Computed values

Crystal  Symmetry  System  Method  Remark  Volume [Å³ per atom]  observed
NiCu₃  Pm3̄m, cubic  -  PW91  -  11.5  -
HgIn  R3̄m, rhombohedral  -1.2% biaxial strain parallel to (0001)  r²SCAN  doubtful: the k-mesh, or the interpolation on it, may be too coarse  25.3  unstrained HgIn (R-3m): volume = 24.12 Å³/atom (diffraction)
Hg₂STe  P4̄m2, tetragonal  +1.5% axial strain in the [001] direction  Stillinger-Weber (force field)  -  29.1  -
NaLiTe₂  P6₃/mmc, hexagonal  +1.5% biaxial strain parallel to (0001)  GGA-PBE  -  29.6  -
C14 ZrOs₂  -  -  r²SCAN  -  16.7  volume = 16.57 Å³/atom (diffraction)
cubic GaAs  -  -  GGA-PBE  -  23.7  volume = 22.59 Å³/atom (diffraction)
In₂Ga₄PAs₅  Pm, monoclinic  -  PET-MAD-S 1.6 (machine-learned potential)  -  24.2  -
BaCaTi₂O₆  P4/mmm, tetragonal  +0.75% biaxial strain parallel to (001)  rigid-ion Morse (force field)  -  12.2  -
PtNi₃Ge₂Si₂  Pm, monoclinic  +1.5% biaxial strain parallel to (001)  GGA-PBE  -  14.0  -
ScInN₂  P3m1, trigonal  -  GGA-PBE  -  15.5  -
SnSi₅  Imm2, orthorhombic  -1% biaxial strain parallel to (001)  GFN1-xTB (tight binding)  -  23.0  -
Co₃NiSi₈  C2/m, monoclinic  +1% axial strain in the [100] direction  PET-OMat-S (machine-learned potential)  -  12.9  -
GeTiCSn  P3m1, trigonal  -  GGA-PBEsol  -  18.2  -
NaCl-type CsI  -  -3% biaxial strain parallel to (001)  PBE+D3(BJ)+SOC  -  53.8  unstrained CsI (Pm-3m): volume = 47.62 Å³/atom (diffraction)
WMo₃Se₈  Pmm2, orthorhombic  -  PBE+D3(BJ)  -  19.7  -
ZnCuSi  P6̄2m, hexagonal  -  GGA-PBE  -  14.6  -